{"formula": "RhPoAt", "sg": "C2/m, monoclinic", "xc": "r²SCAN+D3(BJ)", "volume [Å3/atom]": 29.7}
{"formula": "TiRh₂Au₆", "sg": "Immm, orthorhombic", "xc": "DFT-PBEsol", "volume [Å3/atom]": 15.9}
{"formula": "ZrSe", "sg": "I4₁md, tetragonal", "xc": "SevenNet-0+D3(BJ) (machine-learned potential)", "volume [Å3/atom]": 19.7}
{"formula": "KRhSe₂", "sg": "R3̄m, rhombohedral", "xc": "DFT-PBEsol", "volume [Å3/atom]": 22.3}
{"formula": "Ru₃Co₅Ni₂", "sg": "Cm, monoclinic", "xc": "DFT-PBEsol", "volume [Å3/atom]": 11.3}
{"formula": "KNa2", "sg": "P63/mmc", "lab value": "volume = 49.76 Å³/atom (diffraction)", "xc": "DFT-PBEsol", "volume [Å3/atom]": 46.7}
{"formula": "In6Ga2PNAs6", "sg": "P1", "xc": "DFT (r2SCAN)", "volume [Å3/atom]": 24.8}
{"formula": "ZrTeSe₄", "sg": "P2/m, monoclinic", "xc": "SevenNet-0+D3(BJ) (machine-learned potential)", "volume [Å3/atom]": 25.6}